Calculations on AuOF (C2/m) with HISS yield a calculated band gap of 0.00 eV. Calculations on ordered PbSe$_{0.5}$Te$_{0.5}$ (Imma, No. 74) with r²SCAN yield an energy relative to the P4/mmm order of -13.71 meV/atom. With HSE06, we obtain for Mo2 O7 V2 (C2/m, No. 12) a largest spin moment on one atom of 1.866 μB. Calculations on Au3 Co2 Cu5 Fe2 (Cm, No. 8) (-1% equibiaxial strain in (001)) with MACE-MPA-0 (machine-learned potential) yield a volume of 13.5 Å³ per atom. With GGA-PBEsol, we obtain for Ba2CoNbO6 (Fm-3m) a volume of 12.3 Å³ per atom. Calculations on ordered Mo$_{0.5}$W$_{0.5}$S$_2$ (P$\bar{6}$m2, No. 187) with LDA yield a volume of 17.0 Å³ per atom. Calculations on C8H7BrO2Ru (P-1) with r2SCAN+rVV10 (remark: doubtful) yield a hole mass (harmonic mean over directions) of 6.799 m_e. Calculations on Cu1 Ni1 Pt1 Sc1 (Pmmm, No. 47) with PET-OMat-S (machine-learned potential) (remark: without LO-TO splitting) yield a highest zone-center phonon frequency of 263 cm⁻¹. With r²SCAN, we obtain for Mo3 Ni1 Ru2 (P$\bar{6}$m2, No. 187) a lattice constant a of 2.734 Å, a lattice constant c of 13.06 Å, a density of 10.77 g/cm³ and a mean distance to the nearest neighbour of 2.670 Å. Calculations on Mn2Co2Al7 (C2/m) (-2% biaxial strain in the (001) plane) with GGA-PBEsol yield a volume of 12.9 Å³ per atom. Calculations on Bi2 Ca1 Hg2 Na2 (R$\bar{3}$m, No. 166) with PET-MAD-S 1.6 (machine-learned potential) yield a formation energy of -0.40 eV per atom. With HSE06, we obtain for 2H-SrNiO$_3$ (-3% axial strain in the [1$\bar{1}$00] direction) (remark: doubtful) a mean electron effective mass of 1.23 electron masses. Calculations on AgAuPbO2 (C2/c) with GGA-PBEsol yield a mean electron effective mass of 0.41 electron masses. Calculations on Fe2Ni9Pb (P4/mmm) (on the lattice of Fe2Ni9Ge) with GGA-PBEsol yield a net magnetic moment of 0.82 μB per atom. Calculations on Ag1 Fe1 Pd3 (Cmcm, No. 63) with PBEsol+DMFT yield a largest lasting moment of a d shell in the paramagnet of 3.030 μB and a largest instantaneous moment of a d shell of 3.119 μB. Calculations on Al4 Ni1 Pt2 Ru1 (Cmmm, No. 65) with MS2 yield a density of states within about 0.2 eV of the Fermi level of 0.325 states/eV per atom. With OFR2, we obtain for Ti4GaAlN2 (P-6m2) a formation energy of -1.33 eV per atom. Calculations on La2Au3AlSn4 (P-4m2) with GGA-PBEsol yield a density of states within about 0.2 eV of the Fermi level of 0.283 states/eV per atom. With vdW-DF3-opt1, we obtain for fcc Ar (Fm-3m) (at 3 GPa) a volume of 26.1 Å³ per atom. Calculations on Ga2 Ge1 O5 (Pnnm, No. 58) (under 20 GPa) with PET-OMAD-S (machine-learned potential) yield a volume of 10.9 Å³ per atom. Calculations on LiY2RuO6 (P21/c) with HSE06 yield a largest spin moment on one atom of 2.146 μB. Calculations on H1 K1 Na1 P1 (P3m1, No. 156) with GGA-PBEsol yield a volume of 22.2 Å³ per atom. Calculations on Cl6 Ir1 Zn1 (R$\bar{3}$, No. 148) with r²SCAN yield a volume of 21.0 Å³ per atom. With rev-vdW-DF2, we obtain for ordered PbS$_{0.25}$Se$_{0.5}$Te$_{0.25}$ (C2/m, No. 12) (-1.5% equibiaxial strain in (001)) a calculated band gap of 0.16 eV. With r²SCAN, we obtain for Al3 Mg1 Rh4 (Cmmm, No. 65) (+1% equibiaxial strain in (001)) a volume of 13.7 Å³ per atom. Calculations on As7 P1 S12 (Pm, No. 6) (in the Sb$_7$PS$_{12}$ lattice) with rev-vdW-DF2 yield a mean electron effective mass of 0.40 electron masses. Calculations on NaScAs2O7 (C2) (+2% biaxial strain in the (001) plane, other dimensions held) with HSE06+BSE yield a binding energy of the lowest direct exciton of 1.083 eV, an energy of the lowest bright exciton of 4.575 eV and a refractive index at 589 nm with excitons of 1.883. When TiPtSn (F-43m) is measured, the volume is 19.48 Å³/atom (diffraction). With HSE03, we obtain for half-Heusler TiPtSn (F-43m) a volume of 19.6 Å³ per atom. With GGA-PBEsol, we obtain for Ni5CuIn2 (R-3m) a density of states within about 0.2 eV of the Fermi level of 0.675 states/eV per atom. Calculations on C2 Cu1 Sc2 (C2/m, No. 12) (-2% axial strain in the [001] direction) with r²SCAN yield a lattice constant a of 10.33 Å, a lattice constant b of 4.689 Å, a lattice constant c of 6.441 Å, a density of 4.311 g/cm³, a mean distance to the nearest neighbour of 2.033 Å and a shortest distance from Sc to its first shell of neighbours of 2.181 Å. With GGA-PBEsol, we obtain for Ni2 Ru5 Si4 (P3m1, No. 156) a density of states within about 0.4 eV of the Fermi level of 0.674 states/eV per atom. With GGA-PBEsol, we obtain for P1 Pt1 Ru1 (F$\bar{4}$3m, No. 216) (-0.5% equibiaxial strain in (110)) a calculated band gap of 0.00 eV.